Computed values

LDA predicts that La<sub>2</sub>O<sub>3</sub> (space group P-3m1, No. 164) (+2.4% isotropic strain within the (10-10) plane) has an energy relative to the unstrained cell of 6.859 meV/atom and a mean in-plane stress, positive in tension of 2.982 GPa.

LDA gives Sr<sub>2</sub>FeNbO<sub>6</sub> (space group P4/mmm, No. 123) (remark: not the ground state) a density of states within about 0.2 eV of the Fermi level of 0.278 states/eV per atom, a spin polarisation near the Fermi level of -42.72 % and a largest spin moment on one atom of 2.855 μB.

rev-vdW-DF2 gives Sn3ZnO4 (space group Cm) a volume of 16.6 Å³ per atom.

PBE predicts that Pt (space group Fm-3m, No. 225) has a bulk modulus of 257 GPa. Measurements on Pt (Fm-3m) find a bulk modulus of 278 GPa.

PBEsol gives ZrN<sub>2</sub> (space group Fm-3m, No. 225) (P = 6 GPa) a lattice constant a of 5.128 Å, a density of 5.873 g/cm³, a mean distance to the nearest neighbour of 2.221 Å and a mean distance from the Zr site to its 8 nearest neighbours of 2.221 Å.

MS2 predicts that rock-salt LaSe (space group Fm-3m, No. 225) has a density of states within about 0.2 eV of the Fermi level of 0.571 states/eV per atom and a mean Fermi velocity of 7.244 10⁵ m/s.

PBE predicts that SiGe (space group Cm, No. 8) (uniaxial strain ε = +0.8% along [010]) has a calculated smallest direct gap of 0.846 eV.

PBE gives rock-salt LaTe (space group Fm-3m) (remark: doubtful) a mean Fermi velocity of 6.054 10⁵ m/s.

HSE06 gives MgCoGeO<sub>4</sub> (space group Imma, No. 74) (-0.5% isotropic strain within the (010) plane) a calculated band gap of 3.28 eV.

MACE-MPA-0 (machine-learned potential) predicts that Ti<sub>3</sub>Ta<sub>3</sub>Al<sub>2</sub>C<sub>4</sub> (space group P-3m1, No. 164) (+1.6% isotropic strain within the (11-20) plane) has an energy relative to the unstrained cell of 7.660 meV/atom and a mean in-plane stress, positive in tension of 5.782 GPa.

SevenNet-0 (machine-learned potential) predicts that Cu<sub>2</sub>GaAlO<sub>4</sub> (space group P2/m, No. 10) has a shear modulus (Hill average) of 57.46 GPa and a Young's modulus (Hill average) of 154.3 GPa.

rev-vdW-DF2 predicts that SnWSe<sub>4</sub> (space group P2/m, No. 10) (P = 3 GPa) has a volume of 22.4 Å³ per atom.